La6 P1 Sb5 [#12] by DFT-r2SCAN -> ΔEf -1.56 eV atom⁻¹
Co1 Se2, (001)-cut slab, thickness ~10 Å, Te replacing the outermost Se atoms by DFT-PBEsol -> mean nearest-neighbour distance 2.319 Å, thickness excluding van der Waals radii 7.724 Å, shortest interatomic distance between a substituted site and the remainder of the film 2.530 Å
Al3 Cu2 Rh1 [#123] by DFT-HSE06 -> calculated bandgap energy 0.00 eV
Ba4 I2 Pd1 Se1 [#10], neutral Ba vacancy (next to 3 I, 1 Pd and 2 Se), 32-atom supercell by DFT-HSE06 -> density of electronic states g(E) within roughly 0.4 eV on either side of the Fermi level 0.480 states/eV per atom
Fe1 Hf1 P1(100) surface [#62], 12.4 Å thick by DFT-HSE06 (remark: doubtful: it includes the strain energy of another functional's geometry) -> surface energy per unit area 2.48 J m-2
N4 Nb3 V1 [#156], neutral N vacancy (site 3 of 4), 32-atom supercell by DFT-r2SCAN -> mean radial displacement of the defect's first coordination shell (positive outward) 0.174 Å, maximum change in position of a host atom 0.622 Å
Ga1 Ni1 V1 [#107], neutral Ni vacancy, 27-atom supercell by BEEF-vdW -> density of electronic states g(E) within roughly 0.4 eV on either side of the Fermi level 0.792 states/eV per atom
WMo3N2 [P-4m2], neutral N vacancy (next to 2 Mo and 4 W), 24-atom cell by DFT-r2SCAN -> density of electronic states g(E) within roughly 0.4 eV on either side of the Fermi level 0.579 states/eV per atom
Sc3Zn2Ga [P4/mmm], neutral Sc vacancy (next to 4 Ga and 4 Zn), 24-atom cell, from the pure elements by DFT-HSE06 (remark: doubtful: it includes the strain energy of another functional's geometry) -> energy of formation 2.05 eV
Ba1 S3 [#41] by PBEsol+D3 -> calculated lowest direct band-gap energy E_dir 0.902 eV [experimental value: Ba1 S3 (P-421m): optical gap 2.6 eV (give or take 0.1, at room temperature, from a Tauc plot of transmittance, on a polycrystalline film)]
Zn2SnSiAs4 [I-42m], (100) surface, 14.2 Å film by PET-OMat-S (machine-learned potential) -> surface energy per unit area 0.68 J m-2
Ga2 O3(010) surface [#60], 5.0 Å thick by DFT-HSE06 -> surface energy per unit area 1.46 J m-2
β-TiCu3(100) surface, 8.5 Å thick by TM (remark: doubtful: it includes the strain energy of another functional's geometry) -> surface energy per unit area 2.24 J m-2
B2 VRu [Pm-3m], Re substituting for V, 1 in 16 by rev-vdW-DF2 -> density of electronic states g(E) within roughly 0.4 eV on either side of the Fermi level 1.283 states/eV per atom
Ir7 Rh3 [#12] by DFT-r2SCAN -> minimum interatomic distance 2.691 Å
TaMo3CN3 [P3m1], neutral N vacancy (site 1 of 3), 32-atom cell, from the pure elements by DFT-r2SCAN -> energy of formation 1.73 eV
Ir3 Mo2 Rh3 [#187], neutral Mo vacancy (site 2 of 2), 24-atom supercell by DFT-r2SCAN -> mean radial displacement of the defect's first coordination shell (positive outward) -0.002 Å, maximum change in position of a host atom 0.043 Å
Cu4 La1 Rh2 [#139], neutral La vacancy, 28 atoms per supercell, pure elements as reference by DFT-PBEsol -> energy of formation 3.55 eV
Cu1 Ni1 Si1 Sr1 [#160] by DFT-r2SCAN -> a 4.056 Å, length of lattice vector c 15.91 Å, density 5.228 g/cm^3, mean nearest-neighbour distance 2.523 Å, minimum interatomic distance 2.350 Å
Al3 La12 Mg1 [#123], neutral Al vacancy (site 1 of 2), 32 atoms per supercell, pure elements as reference by DFT-r2SCAN -> energy of formation 2.65 eV
Ag1 Cu2 Ni1(100) surface [#139], 7.5 Å thick by HISS -> calculated bandgap energy 0.00 eV
Fe5Co6Al [Immm], (001) surface, 6.0 Å film by PBEsol+DMFT -> largest persistent d-electron local moment in the paramagnet 2.585 μB, maximum instantaneous local moment of a d shell 2.787 μB
Al1 As7 Ga4 In2 [#160], neutral Al antisite on the Ga site (site 1 of 4), 56 atoms per supercell, pure elements as reference by DFT-HSE06 -> energy of formation -0.32 eV
As4 Ga4 In1 N1(11-20) surface [#160], 3.9 Å thick by DFT-HSE06 -> calculated lowest direct band-gap energy E_dir 2.683 eV
Au1 Bi1 Cu1 In1(11-20) surface [#156], 4.3 Å thick by DFT-HSE06 -> work function φ 4.54 eV
La1 Ni4 Y2 Zn2(010) surface [#12], 4.1 Å thick by SevenNet-0 (machine-learned potential) -> surface energy per unit area 1.02 J m-2
plattnerite (PbO2) by PET-OMat-S (machine-learned potential) -> mean atomic volume 14.8 Å^3/atom [experimental value: volume 13.88 Å³/atom (diffraction)]
Co3 Pt3 Ti2 [#166] by optB88-vdW -> net spin moment 0.33 Bohr magnetons per atom
Ga3 Pt4 Si1 Y2 [#21], In-for-Ga substitution (4-fold site), 1 in every 9 substituted by DFT-HSE06 -> energy of substitution 1.07 eV
Mo3 P7 Ta2 W2 [#156], neutral Ta self-interstitial, 56-atom supercell by GAM -> density of electronic states g(E) within roughly 0.4 eV on either side of the Fermi level 0.418 states/eV per atom
S3 Te1 W2, Nb-for-W substitution (next to 5 S and 1 Te) in a sheet, 1 in every 12 substituted by r²SCAN+rVV10 -> energy of substitution -0.91 eV
Zn6S5Se [P31m], (10-10) surface, 17.2 Å film by Stillinger-Weber (force field) -> surface energy per unit area 1.16 J m-2